| crystal | space group | method | remark | formation energy per atom [eV/atom] | experimental value |
|---|---|---|---|---|---|
| Chevrel-phase Mo3Se4 | - | DFT (r2SCAN) | - | -0.60 | - |
| Ta2Mo5 | R-3m | MS2 | - | -0.15 | - |
| AuPdS4V2 | P312, no. 149 | PET-MAD-S 1.6 (machine-learned potential) | - | -0.86 | - |
| La4SSe2W | Fmmm, no. 69 | vdW-DF2 | doubtful: it includes the strain energy of another functional's geometry | -1.25 | - |
| Cu2NiSn | P4/mmm | optB88-vdW | - | 0.04 | Cu2NiSn (alloy, Fm-3m): formation enthalpy = -56.39 kJ/mol, or -0.1461 eV/atom (298 K, tin solution drop calorimetry) |
| Ca4AuCu3 | Pmm2 | DFT (LDA) | - | -0.23 | - |
| BiHfO6Sr2 | P21/c, no. 14 | DFT-PBEsol | - | -2.67 | - |
| LiZrIrSn | F-43m | PET-OMat-S (machine-learned potential) | - | -0.77 | - |